First-principles data

- Bi2O2Te (I4/mmm), interstitial Li: a hydrogen-like model (on r²SCAN's band mass) (remark: a hydrogen-like estimate) donor ionization energy 0.00 eV, depth of the defect's deepest level from the nearer band edge 0.00 eV
- AgHg2GaSe4 (I-42m, tetragonal): r²SCAN+rVV10 volume per atom 26.7 Å^3/atom
- Ir2SnSb (P-6m2), (10-10) surface: r²SCAN+rVV10 γ_surf 1.53 J m⁻²
- Y5NiS4 (C2/m): RPBE N adsorption energy (RPBE) -1.66 eV
- Cd4TeS3 (Pmm2, orthorhombic): HSE06+D3 formation energy per atom -0.65 eV atom⁻¹
- SrGaAs (Pnma, orthorhombic): r2SCAN bulk modulus B 43 GPa
- Bi4Te3S3 (R3m, rhombohedral): HSE06+D3 net spin moment 0.00 μ_B/atom
- BaMn2O4 (P2_1/m, monoclinic): Slack's formula on r²SCAN+rVV10's elastic constants lattice thermal conductivity at 300 K from the Slack model 2.6 W/m-K
- YScO2 (R-3m, rhombohedral), (0001) surface: r2SCAN γ_surf 1.18 J m⁻²
- GdRu2B2 (Fddd, orthorhombic): r2SCAN (remark: the magnetic order is undecided) net spin moment 1.40 μ_B/atom
- TlGaTe2 (I4/mcm), no spin: r2SCAN calculated band gap E_g 0.00 eV [experiment: TlGaTe2 (I4/mcm): band gap 0.84 eV (thermal gap from electrical transport)]
- Sr3Ga2O6 (I4/mmm, tetragonal), neutral Ga monovacancy: r2SCAN (remark: unsure) vacancy-induced change in total magnetic moment 0.00 μ_B
- Y6WO12 (R-3, rhombohedral): G0W0@r²SCAN calculated difference between the direct and fundamental G0W0 band gaps without excitonic effects 0.06 eV
- Ag2CdSiTe3Se (P1), (010) surface: r2SCAN γ_surf 0.26 J m⁻²
- Sc6SbSe5 (C2/m, monoclinic): r²SCAN+rVV10 elongation of the equilibrium crystal habit 1, equilibrium morphology flatness 1.1, ⟨γ⟩_Wulff 0.657 J m⁻², nanoparticle formation energy (size 5 nm) -1.580 eV atom⁻¹, equilibrium crystal shape (ECS) sphericity Ψ 0.81
- α-germanium telluride (R3m, rhombohedral), compare: structure: PBEsol PBEsol equilibrium volume 26.19 Å^3/atom, formation energy calculated with the PBEsol functional -0.097 eV atom⁻¹ [experiment: formation enthalpy -7.8 kcal/mol, or -0.169 eV/atom (298 K); GeTe (Fm-3m): volume 26.81 Å³/atom (diffraction)]
- Mn3WO6 (R-3, rhombohedral): r2SCAN net spin moment 0.00 μ_B/atom
- orthorhombic ruthenium sesquisilicide, interstitial Fe: r2SCAN binding energy E_b of one inserted Fe atom -1.73 eV, relaxation volume of one Fe interstitial 9.2 Å^3, net cell magnetic moment change ΔM for one added Fe atom 2 μ_B
- GeC6As2H18Cl4 (P2_1/c, monoclinic), (1 0 -1) surface: r²SCAN+rVV10 γ_surf 0.13 J m⁻²
- NaCu2Ga (R-3m, rhombohedral), (0001) surface: r2SCAN γ_surf 0.49 J m⁻²
- NaLi6Au5 (Immm, orthorhombic): r2SCAN net spin moment 0.00 μ_B/atom
- SmMoO4Cl (C2/m): HSE06 (remark: 4f levels left out) calculated band gap E_g 3.90 eV
- Cd2Sn2BiP3 (C2): r²SCAN+rVV10 net spin moment 0.00 μ_B/atom
- VSe2I2 (C2/m, monoclinic): r2SCAN bulk modulus B 13 GPa
- Ba2GeAs2 (P2_1/c, monoclinic): r2SCAN formation energy per atom -0.95 eV atom⁻¹
- BaPdS2 (Cmcm, orthorhombic): r2SCAN mass per unit volume 4.94 g/cm3, E_compound − E_competing phases 5 meV/atom, E_coh 4.45 eV atom⁻¹
- Ta3B2 (P4/mbm, tetragonal), interstitial O: r2SCAN binding energy E_b of one inserted O atom 1.08 eV, relaxation volume of one O interstitial 7.5 Å^3
- ZnMn4S8 (R-3m, rhombohedral), (0001) surface: r2SCAN γ_surf 0.33 J m⁻²
- CaAc2S4 (I-42d, tetragonal): r2SCAN volume per atom 25.5 Å^3/atom
- ZrSnSe4 (P-3m1), (10-14) surface: r²SCAN+rVV10 γ_surf 0.49 J m⁻²
- ScHf6N (C2/c, monoclinic): r²SCAN+rVV10 net spin moment 0.00 μ_B/atom
- RbNbOI4 (C2, monoclinic), (1 0 0) surface: r2SCAN γ_surf 0.04 J m⁻²